DFT results

Q: What does r2SCAN meta-GGA give for BaAl2Si2 (I4/mmm)?
A: The average volume per atom is 23.1 Å^3/atom.
As measured, BaAl2Si2 (Pnma) has a volume of 23.16 Å³/atom (298 K, diffraction).

Task: estimate the r2SCAN meta-GGA result for Eu3HF5 (Amm2).
Answer: theoretical density 6.99 g cm⁻³, formation energy with respect to competing phases 16 meV/atom and cohesive energy per atom 4.98 eV per atom

Q: What does r2SCAN+rVV10 give for Ag3CsO2 (P-3m1)?
A: The theoretical density is 5.80 g cm⁻³, the formation energy with respect to competing phases is 92 meV/atom and the cohesive energy per atom is 3.11 eV per atom.

Task: estimate the r2SCAN meta-GGA result for BiTlO3 (R-3).
Answer: ΔE_f -0.90 eV per atom

Q: What does HSE06 hybrid DFT give for KTlI2 (Cm)?
A: The calculated min. direct gap is 3.44 eV.

Q: What does r2SCAN+U give for Fe2Na7O2Cl9 (C2/m)?
A: The theoretical density is 2.34 g cm⁻³ and the formation energy with respect to competing phases is 64 meV/atom.

Q: What does r2SCAN meta-GGA give for CuYBa2S4 (C2/m)?
A: The ΔE_f is -2.03 eV per atom.

Q: What does r2SCAN meta-GGA give for LaCoPH (P4/nmm) (remark: the magnetic order is undecided)?
A: The net spin moment is 0.16 μB per atom.

Q: What does r2SCAN+U fit to orders give for Tl2FePdF6 (P4/mmm)?
A: The Weiss temperature θ from a fit to spin-configuration energies is -304 K and the mean-field T_N from exchange constants fitted to magnetic orderings is 1023 K.

Q: What does r2SCAN meta-GGA give for MgLa3N (Pm-3m)?
A: The ΔE_f is -0.71 eV per atom.

Q: What does GGA-PBE give for InLiS2 (Pna21)?
A: The calculated VBM–CBM gap is 2.20 eV.
Experimentally, it has a band gap of 3.54 eV (single crystal).

Task: estimate the DD-r2SCANH with spin-orbit coupling result for HfSrO3 (Pnma).
Answer: calculated VBM–CBM gap 6.84 eV
When HfSrO3 (Pnma) is measured, the band gap is 6.1 eV (film, spectroscopic ellipsometry).

Task: estimate the HSE06 hybrid DFT result for TlMn3AlO8 (R3m).
Answer: calculated VBM–CBM gap 3.15 eV

Q: What does GGA-PBE give for Ga3Rh5 (Pbam)?
A: The calculated VBM–CBM gap is 0.00 eV.

Task: estimate the GGA-PBE result for Tl2RbI3 (Fmmm).
Answer: theoretical density 3.28 g cm⁻³, formation energy with respect to competing phases 47 meV/atom and cohesive energy per atom 2.37 eV per atom

Q: What does r2SCAN+rVV10 give for AuTeCl (P21/c)?
A: The ΔE_f is -0.39 eV per atom.